Calculated properties

compound & symmetry & system & theory & result & expt. \\
\hline
ThReSi3 & I4mm & - & r²SCAN+rVV10 & total magnetic moment per atom 0.00 Bohr magnetons per atom & - \\
BaO & P6₃/mmc & - & DFT-HSE06 & atomic volume 24.7 Å³/atom & - \\
RbAl₃Te₅ & Cm & - & DFT-HSE06 & calculated minimum direct band gap 1.69 eV & - \\
Ga₄SnS₄ & Pa3̄ & - & r²SCAN+rVV10 & D_calc 4.40 g cm⁻³; formation energy with respect to competing phases -3 meV atom⁻¹; atomization energy per atom 3.79 eV atom⁻¹ & - \\
TiRe2B & Cmcm & - & DFT-r2SCAN & calculated band-gap energy 0.00 eV & - \\
MgS & F4̄3m & - & DFT-r2SCAN & calculated band-gap energy 4.15 eV & - \\
Rb₂P₃ & Fmmm & - & r²SCAN+rVV10 & D_calc 2.81 g cm⁻³; formation energy with respect to competing phases -46 meV atom⁻¹; atomization energy per atom 3.03 eV atom⁻¹ & - \\
Mg₆SbPN₂ & P4/mmm & - & DFT-r2SCAN & E_f -0.81 eV atom⁻¹ & - \\
W₂B₃ & Cmcm & - & DFT-r2SCAN & atomic volume 9.4 Å³/atom & - \\
BaAuSi & P6₃/mmc & - & phonons alone in PBEsol, at 300 K & electron mean free path at room temperature 4.1 nm & - \\
Ti₂NbIn & P4/mmm & - & DFT-r2SCAN & E_f -0.16 eV atom⁻¹ & - \\
BaPbBr₃Cl & Pmc2₁ & - & DFT-HSE06 & calculated band-gap energy 3.94 eV & - \\
Tl2Ba3I8 & Pnma & - & r²SCAN+rVV10 & total magnetic moment per atom 0.00 Bohr magnetons per atom & - \\
HoCCl & C2/m & - & r²SCAN+rVV10 & atomic volume 19.2 Å³/atom & - \\
Na₂BaSnS₄ & I4̄2d & - & DFT-HSE06 & calculated minimum direct band gap 2.88 eV & band gap 3.27 eV (powder) \\
BaHgAs & P-6m2 & - & DFT (LDA) & atomic volume 28.1 Å³/atom & - \\
SrIrPb3 & Pm-3m & - & DFT-r2SCAN & calculated band-gap energy 0.00 eV & - \\
Cs2Re2S5 & R-3c & - & r²SCAN+rVV10 & E_f -0.95 eV atom⁻¹ & - \\
fluorite-type ScH₂ & Fm3̄m & - & PBEsol, at 300 K with vibrations & vibrationally corrected PBEsol equilibrium volume at room temperature 9.10 Å³/atom & volume 9.12 Å³/atom (diffraction) \\
Lu4N3 & Pm-3m & - & DFT-r2SCAN & hyperbolic window width ΔE 0.00 eV; minimum ħω_p over polarizations 3.32 eV; localised surface plasmon Q factor (−ε_1/ε_2) for 633 nm light 0.00 & - \\
Sc₂S₃ & C2/m & - & DFT-HSE06 & atomic volume 21.2 Å³/atom & - \\
MgIBr & R3m & - & rev-vdW-DF2 & E_f -1.29 eV atom⁻¹ & - \\
Li₂W₄O₁₃ & C2 & - & DFT-HSE06 & calculated band-gap energy 3.03 eV & - \\
ScGeS & P4/nmm & - & DFT-r2SCAN & total magnetic moment per atom 0.00 Bohr magnetons per atom & - \\
Li₂(NO₂)(NO₃) & C2 & - & the Bethe-Salpeter equation (on r²SCAN's bands) & BSE-calculated electron–hole binding energy of the lowest-lying spin-singlet exciton 3.863 eV; energy separation from S_1 to the first bright excitonic state 2276 meV; first bright exciton's total oscillator strength 0.12 per nm³; oscillator strength of the first bright exciton along its strongest polarization direction 0.4 per nm³; exchange splitting between the lowest singlet and triplet excitons 1124.0 meV & - \\
chalcopyrite AgAlS₂ & - & - & DFT-HSE06 & calculated band-gap energy 3.20 eV & band gap 3.13 eV (chalcopyrite) \\
Ca₂MgMoO₆ & P2₁/c & - & r²SCAN+U & calculated minimum direct band gap 3.09 eV & - \\
HfMoSi & F4̄3m & wavelength: 633, thickness: 10 & PBE, for the best-conducting or the mean polarisation & ħω_p of the lowest plasmon (most conductive polarisation or polarisation average) 14.94 eV & - \\
InBr3 & C2/m & - & vdW-DF-cx & area-normalized exfoliation energy 13.0 meV/Å² & - \\
PbSeO₃ & R3m & - & DFT-HSE06 & calculated minimum direct band gap 3.43 eV & PbSeO3 (P21/m): band gap 3.17 eV \\
KLuF4 & Cmcm & - & DFT-r2SCAN & low-frequency dielectric constant 7.1 & - \\
ScReC₂ & P6₃/mmc & - & a learned potential, quasi-harmonic to first order, on a structure that the potential relaxed and DFT didn't & mean linear thermal expansivity at room temperature calculated with a machine-learned force field (MLFF) 4.4 ×10⁻⁶ K⁻¹; MLIP-predicted mean CLTE, 300 K to 1000 K 5.7 ×10⁻⁶ K⁻¹; average Grüneisen parameter at room temperature from a machine-learning potential 1.43; α_V K_T (300 K, ML potential) 3.78 MPa/K; a-axis CTE at room temperature (MLIP) 4.2 ×10⁻⁶ K⁻¹; linear thermal expansivity parallel to b at room temperature (machine-learned force field) 4.2 ×10⁻⁶ K⁻¹ & - \\